Simulation summary

compound; symmetry; functional; remark; result; measured
HgC₄N₂H₄Cl₂; C2/m; GW (G0W0@r²SCAN); -; "computed smallest direct band-gap energy Eg,dir 4.85 eV; quasiparticle weight at the valence band maximum 0.78; Z_CBM 0.78; computed band gap with SOC 4.51 eV; computed Eg^dir (with SOC) 4.79 eV"; -
FeHC₅O₄; C2/m; HSE; -; computed smallest direct band-gap energy Eg,dir 1.53 eV; -
RbCrP2Se4S3; C2; HSE; -; computed smallest direct band-gap energy Eg,dir 2.69 eV; -
C₂H₆KO₁₀P₂V₂; P1̄; r²SCAN+U+rVV10; -; computed smallest direct band-gap energy Eg,dir 1.97 eV; -
Li₃Y₂BiSe₆; C2/m; HSE; -; "computed smallest direct band-gap energy Eg,dir 3.21 eV; computed band gap with SOC 2.37 eV; computed Eg^dir (with SOC) 2.51 eV"; -
BaTa₄O₁₁; R32; HSE; -; "computed smallest direct band-gap energy Eg,dir 4.99 eV; computed band gap with SOC 4.69 eV; computed Eg^dir (with SOC) 4.91 eV"; -
KSr₂PuO₆; P2₁/c; HSE; -; computed smallest direct band-gap energy Eg,dir 3.46 eV; -
LaHBrF; R3̄m; HSE; -; "computed smallest direct band-gap energy Eg,dir 5.66 eV; computed band gap with SOC 5.16 eV"; -
Er2O2S; P-3m1; HSE; 4f levels left out; computed smallest direct band-gap energy Eg,dir 4.29 eV; -
Cs₂AgMgF₆; P4/mmm; HSE; -; computed smallest direct band-gap energy Eg,dir 1.90 eV; -
C₁₆H₁₅NO₂; P1̄; HSE; -; "computed smallest direct band-gap energy Eg,dir 3.23 eV; computed band gap with SOC 3.23 eV"; -
Sr₂GaNbO₆; I4/m; GW (G0W0@r²SCAN); -; "computed smallest direct band-gap energy Eg,dir 5.46 eV; quasiparticle weight at the valence band maximum 0.76; Z_CBM 0.80; computed band gap with SOC 5.42 eV; computed Eg^dir (with SOC) 5.42 eV"; band gap = 3.8 eV (powder, diffuse reflectance)
Rb2RuF8; C2/m; HSE; -; computed smallest direct band-gap energy Eg,dir 3.51 eV; -
BaSrBiInO₆; F4̄3m; HSE; -; "computed smallest direct band-gap energy Eg,dir 1.09 eV; computed band gap with SOC 1.10 eV; computed Eg^dir (with SOC) 1.10 eV"; -
Cs₃Rb₂US₆; C2/m; HSE; -; computed smallest direct band-gap energy Eg,dir 0.24 eV; -
CsBrCl; I4/mmm; r²SCAN+rVV10; -; computed smallest direct band-gap energy Eg,dir 2.65 eV; -
Nd₅As₄O₁₂Cl₃; P2/c; HSE; 4f levels left out; computed smallest direct band-gap energy Eg,dir 5.07 eV; -
NaAcSiSe4; P21/m; r²SCAN+rVV10; -; "computed smallest direct band-gap energy Eg,dir 2.59 eV; computed band gap with SOC 2.42 eV"; -
hexagonal lithium phosphide; P6₃/mmc; HSE; -; "computed smallest direct band-gap energy Eg,dir 2.82 eV; computed band gap with SOC 1.28 eV"; -
KCeGeS₄; P2₁; HSE; -; computed smallest direct band-gap energy Eg,dir 3.35 eV; -
KBeVTe₃; P2₁/m; HSE; -; computed smallest direct band-gap energy Eg,dir 0.37 eV; -
dinitrogen tetroxide (N₂O₄); P1̄; HSE; -; "computed smallest direct band-gap energy Eg,dir 4.01 eV; computed band gap with SOC 4.01 eV"; -
CsSbP₂S₇; C2; HSE; -; "computed smallest direct band-gap energy Eg,dir 2.93 eV; computed band gap with SOC 2.70 eV; computed Eg^dir (with SOC) 2.82 eV"; -
RbLiSnTe₂; C2/m; r²SCAN+rVV10; -; "computed smallest direct band-gap energy Eg,dir 1.41 eV; computed band gap with SOC 1.05 eV"; -